We ran MACE-MPA-0 (machine-learned potential) on chrysoberyl (beryllium aluminum oxide) and found that its formation energy per atom is -3.11 eV per atom. Experimentally, BeAl2O4 (Pnma) has a formation enthalpy of -2291.2 kJ/mol (298 K).
When Cu$_3$TiO$_4$ in P2/m, monoclinic (pressure: 3 GPa) is calculated with DFT (r2SCAN), the lattice parameter a is 5.367 angstrom, the b lattice parameter is 2.941 angstrom, the lattice parameter c is 5.997 angstrom, the calculated density is 5.592 g/cm3, the mean NN distance is 1.861 angstrom and the minimum distance from O to its nearest neighbors is 1.789 angstrom.
When Fe4Co5Zn3O16 in P-4m2 is calculated with PBE+U, the lattice parameter a is 5.902 angstrom and the lattice parameter c is 8.324 angstrom.
When Pb$_8$CdAu in C222, orthorhombic is calculated with DFT (PBEsol), the atomic volume is 28.9 A^3/atom.
When a two-dimensional structure of NiSBr (+6% uniaxial strain along the shortest lattice vector) is calculated with DFT-LDA, the transverse in-plane strain ε$_{trans}$ is -1.879 %.
We ran DFT (PBEsol) on ZnCdSSe in Pmm2, orthorhombic ((100) biaxial strain, ε$_∥$ = +2.25%, ε$_⊥$ = 0) and found that its calculated minimum direct band gap is 0.690 eV. In the lab, Cd0.5Zn0.5S0.5Se0.5 (wurtzite, P63mc) shows a band gap of 2.43 eV (film, 300 K, optical transmission).
When Fe2CoNi in Pmm2 is calculated with SevenNet-0 (machine-learned potential), the modulus of rigidity (Hill average) is 48.62 GPa, the aggregate Young's modulus Y (VRH) is 131.9 GPa, the polycrystalline Poisson's ratio ν (Hill average) is 0.356, the polycrystalline longitudinal sound velocity is 5.097 km/s, the transverse sound velocity v$_t$ of the polycrystalline aggregate is 2.408 km/s and the θ$_D$^el is 358.9 K.
We ran vdW-DF on LaSbN$_2$I$_2$ in Pmm2, orthorhombic (pressure: 1 GPa) and found that its atomic volume is 29.5 A^3/atom.
When a two-dimensional structure of molybdenum(IV) selenide (MoSe$_2$) (with the lattice vectors of MoS$_2$) is calculated with HSE06@PBE, the calculated minimum direct band gap is 2.602 eV.
When SiGe in P-3m1 is calculated with DFT (PBEsol), the modulus of rigidity (Hill average) is 54.52 GPa, the aggregate Young's modulus Y (VRH) is 133.6 GPa, the elastic constant C$_{11}$ is 162.1 GPa, the elastic constant C$_{12}$ is 47.23 GPa, the elastic constant C$_{13}$ is 30.46 GPa and the elastic constant C$_{33}$ is 188.5 GPa.
We ran DFT (PBEsol) on delta′-niobium mononitride in P6$_3$/mmc, hexagonal (+0.8% uniaxial strain parallel to [1$\bar{1}$00]) and found that its DOS near E$_F$ (about ±0.2 eV) is 0.308 states/eV per atom, its mean Fermi speed is 4.150 10⁵ m/s, its strain energy is 0.533 meV/atom and its uniaxial normal stress (compression negative) is 2.459 GPa.
When alpha-lithium metaaluminate (ε$_{biax}$ = +2.4% in the (0001) plane) is calculated with GW (G0W0@PBEsol), the calculated minimum direct band gap is 8.624 eV.
We ran DFT (PBEsol) on Rb₂SnPbI₆ in No. 123 and found that its harmonic average of the effective mass of holes over crystal directions is 0.058 m_0.
We ran PET-MAD-S 1.6 (machine-learned potential) on In2GaP3 in Imm2 and found that its formation energy per atom is -0.41 eV per atom.
We ran DFT (r2SCAN) on In$_5$P$_2$As$_3$ in C2, monoclinic and found that its formation energy per atom is -0.38 eV per atom.
When ZrPbLi$_2$Se$_4$ in Pmm2, orthorhombic is calculated with PET-OMat-S (machine-learned potential), the atomic volume is 24.5 A^3/atom.
When Fe$_4$ZrBaP$_4$ in C2/m, monoclinic is calculated with PET-OMat-S (machine-learned potential), the atomic volume is 15.2 A^3/atom.
When CsPbSnI5 in Fmmm (+0.5% uniaxial strain along [010]) is calculated with DFT (PBE), the lattice parameter a is 12.94 angstrom, the b lattice parameter is 13.02 angstrom, the lattice parameter c is 16.98 angstrom, the calculated density is 5.081 g/cm3, the mean NN distance is 3.223 angstrom and the minimum distance from Cs to its nearest neighbors is 4.043 angstrom.
We ran DFT (PBE) on Al$_3$GaSc$_2$N$_6$ in Cm, monoclinic ((100) biaxial strain, ε$_∥$ = +2%, ε$_⊥$ = 0) and found that its mean NN distance is 2.088 angstrom, its minimum distance from Al to its nearest neighbors is 2.022 angstrom and its distance from Al to its farthest first-shell neighbor is 2.210 angstrom.
We ran DFT (PBEsol) on HgCdS$_2$ in P$\bar{4}$m2, tetragonal and found that its formation energy per atom is -0.43 eV per atom.
When Tl$_6$SiGeF$_{14}$ in Cmmm, orthorhombic (ε$_{biax}$ = +2.4% in the (100) plane) is calculated with DFT (r2SCAN), the lattice parameter a is 10.93 angstrom, the b lattice parameter is 11.44 angstrom, the lattice parameter c is 6.048 angstrom, the calculated density is 6.996 g/cm3, the mean NN distance is 2.148 angstrom and the minimum distance from Si to its nearest neighbors is 1.700 angstrom.
We ran DFT-LDA on SnPb$_2$O$_3$ in P2$_1$/m, monoclinic and found that its atomic volume is 18.6 A^3/atom.
When FeLiC$_2$O$_6$ in R32, rhombohedral is calculated with PBE+D2 (remark: doubtful), the harmonic average of the effective mass of holes over crystal directions is 2.970 m_0.
When Co2RuCu in P-6m2 is calculated with MACE-MPA-0 (machine-learned potential) (remark: without LO-TO splitting), the highest-frequency Γ mode without LO–TO splitting is 231 1/cm.